At the DFT-PBE level, Ca2TiSnO6 (Fm-3m) (remark: doubtful) shows a me* of 2.16 m_0.
According to WC, CoPt (Pm-3m) has an electronic density of states near the Fermi level (within about 0.2 eV) of 1.686 states/eV per atom, a mean magnitude of the group velocity on the Fermi surface of 2.420 10⁵ m/s, a spin polarisation near the Fermi level of -85.35 % and a largest on-site spin moment of 1.931 Bohr magnetons. When CoPt (P4/mmm) is measured, the ordered moment is 1.7 μB (for Co, on a powder).
At the DFT-PBE level, CuPbZr (P6_3/mmc, #194) shows a volume of 19.9 Å³/atom.
At the DFT (LDA) level, Tl3BrI2 (P4/mmm) shows a volume of 32.5 Å³/atom.